Computed values

Calculations on Al4NPAs2 (space group P-4m2) with PET-MAD-S 1.6 (machine-learned potential) yield an isotropic shear modulus μ (Hill approximation) of 54.98 GPa, an E_Hill of 136.6 GPa, an elastic stiffness coefficient c11 of 168.9 GPa, an elastic stiffness coefficient c12 of 34.41 GPa, an elastic stiffness coefficient c13 of 63.60 GPa and an elastic stiffness coefficient c33 of 133.5 GPa.
Calculations on TaFe6Al (space group P4/mmm) with LAK yield a D(E) averaged from about 0.2 eV below to about 0.2 eV above E_F of 0.577 states/eV per atom, a spin polarisation in the vicinity of the Fermi level of -22.38 % and a maximum local spin moment of 2.494 μB.
Calculations on PbPtSr (space group P63/mmc) with SCAN+rVV10 yield a D(E) averaged from about 0.2 eV below to about 0.2 eV above E_F of 0.449 states/eV per atom.
With r2SCAN meta-GGA, we obtain for Ti3RuNb2 (space group P63/mmc) an incompressibility of 169 GPa.
Calculations on NpN (space group Fm-3m) with PBEsol+SOC yield a D(E) averaged from about 0.2 eV below to about 0.2 eV above E_F of 1.889 states/eV per atom, a maximum local spin moment of 2.242 μB and a highest atom-resolved orbital moment m_L in absolute value of 2.353 μB. In experiments on it, the ordered moment is 1.4 μB (polycrystal, for Np).
With PET-OMat-S (machine-learned potential), we obtain for Hg4BeSe3S2 (space group Imm2) (remark: without LO-TO splitting) a maximum zone-center phonon frequency (no LO-TO splitting) of 450 cm-1.
With rVV10, we obtain for C28Cl14O6 (space group P21/c) an atomic volume of 15.8 Å3/atom.
Calculations on CuAg2F4 (space group Cmce) (+0.5% biaxial strain parallel to (001)) with SevenNet-0 (machine-learned potential) (remark: doubtful: it relaxed to a cell whose proportions differ from the given one's by over 8%) yield an atomic volume of 16.2 Å3/atom.